Computed values

At the r2SCAN+rVV10 level, SrCaPtAl (R3m) shows an atomic volume of 31.2 Å3/atom. At the r2SCAN level, VCr (No. 227) shows an atomic volume of 12.4 Å3/atom. At the r2SCAN level, MnCmSe3 (Cmcm) shows an atomic volume of 22.6 Å3/atom. At the r2SCAN+rVV10 level, Rb3Ac2ScS6 (C2/m) shows an atomic volume of 29.7 Å3/atom. According to r2SCAN, Eu2Au6Al3 (No. 167) has an atomic volume of 20.1 Å3/atom. At the r2SCAN level, YMn4Ge6 (No. 121) shows an atomic volume of 16.7 Å3/atom. At the r2SCAN level, Hf2FePtBi2 (I-42d) shows an atomic volume of 21.1 Å3/atom. According to r2SCAN, Y2Mo4Si3C3 (No. 15) has an atomic volume of 14.1 Å3/atom. At the r2SCAN level, SrFe2Al3 (No. 63) shows an atomic volume of 18.6 Å3/atom. At the r2SCAN level, Sc2Mg2Fe (I4/mmm) shows an atomic volume of 20.6 Å3/atom. According to r2SCAN, ScIrF6 (No. 148) has an atomic volume of 13.5 Å3/atom. According to r2SCAN+rVV10, K2Sb2TeSe3 (No. 1) has an atomic volume of 34.0 Å3/atom. At the r2SCAN+rVV10 level, Rb3ZrS3 (C2/m) shows an atomic volume of 33.2 Å3/atom. At the r2SCAN level, K2PuZrS4 (No. 10) shows an atomic volume of 25.0 Å3/atom. At the r2SCAN+rVV10 level, Na3CrV2Te6 (No. 12) shows an atomic volume of 25.8 Å3/atom. According to r2SCAN, Cu2AgAl2 (No. 127) has an atomic volume of 14.2 Å3/atom. At the r2SCAN level, Ca4Pd2Ag5 (No. 10) shows an atomic volume of 22.8 Å3/atom. According to r2SCAN+U+rVV10, RbCdFe2Br8 (No. 12) has an atomic volume of 32.7 Å3/atom. At the r2SCAN level, Pd12ZnBi3 (No. 123) shows an atomic volume of 16.6 Å3/atom. At the r2SCAN level, Y2Fe3Si (P63/mmc) shows an atomic volume of 16.6 Å3/atom. At the r2SCAN+rVV10 level, CuMgCl4 (P21/c) shows an atomic volume of 21.2 Å3/atom. At the r2SCAN level, Y8CP3Se4 (No. 166) shows an atomic volume of 22.7 Å3/atom. According to r2SCAN+rVV10, Na2AgCdCl5 (No. 36) has an atomic volume of 23.7 Å3/atom. According to r2SCAN+rVV10, lanthanum bromide (LaBr3) (No. 63) has an atomic volume of 30.7 Å3/atom. Measurements on LaBr3 (P63/m) find a volume of 30.98 Å³/atom (diffraction).